First-principles data

rSCAN gives LaPd2Cd (R-3m) a volume of 22.1 Å³/atom.
HSE gives Zn3HgSe2Te2 (#160) a volume of 27.6 Å³/atom.
r²SCAN predicts that YO2 (#38) has a volume of 12.7 Å³/atom. Experimentally, YO2 (P21/c) has a volume of 17.16 Å³/atom (diffraction).
GGA-PBEsol predicts that Mo2MgO4 (#227) has a volume of 10.9 Å³/atom.
r2SCAN+rVV10 gives Zn2Cu2Ca3P4 (#164) (uniaxial strain ε = -3% along [0001]) a volume of 18.0 Å³/atom. In the lab, unstrained Zn2Cu2Ca3P4 (P-3m1) shows a volume of 18.71 Å³/atom (diffraction).
GGA-PBEsol gives YIn2ScN4 (#12) a volume of 12.6 Å³/atom.
r²SCAN predicts that Ga2CuAuSe4 (#121) has a volume of 23.2 Å³/atom.
r²SCAN predicts that PtSi2 (#58) has a volume of 16.0 Å³/atom.
LDA gives AuGaS2 (Cc) a volume of 20.1 Å³/atom.
rVV10 gives SbTe2 (#12) a volume of 35.4 Å³/atom.
GFN1-xTB (tight binding) predicts that WC-type zirconium monosulfide (biaxial ε∥ = +1%, (10-10) plane) has a volume of 20.1 Å³/atom. In the lab, unstrained ZrS (P4/nmm) shows a volume of 19.88 Å³/atom (diffraction).
r²SCAN predicts that MoNb2Hf (#123) has a volume of 18.3 Å³/atom.
PET-OMat-S (machine-learned potential) predicts that ordered ZnSe0.5Te0.5 (#123) has a volume of 21.9 Å³/atom.
HISS predicts that Sn2Au (#225) has a volume of 25.1 Å³/atom. Measurements on Sn2Au (Pbca) find a volume of 23.88 Å³/atom (diffraction).
LDA gives Ca2AlN4 (I4/mmm) a volume of 11.9 Å³/atom.
r²SCAN predicts that TaZr2SiC4 (#156) has a volume of 14.3 Å³/atom.
GGA-PBEsol gives Au5Pd (#65) a volume of 16.6 Å³/atom.
TM predicts that GaInScN3 (#156) (uniaxial strain ε = +1.5% along [0001]) has a volume of 11.3 Å³/atom.
MACE-MPA-0 (machine-learned potential) predicts that ZnPb2SSe2 (#44) has a volume of 28.5 Å³/atom.
HSE gives In4AlN5 (R3m) a volume of 14.4 Å³/atom.
HSE03 predicts that MnV3 (#65) has a volume of 12.3 Å³/atom.
LDA predicts that BiAu (#63) has a volume of 24.8 Å³/atom.
EAM (force field) gives AlAg2 (#225) a volume of 19.5 Å³/atom.
PET-MAD-S 1.6 (machine-learned potential) predicts that GaInCdSe2Te2 (#5) (P = 3 GPa) has a volume of 28.9 Å³/atom.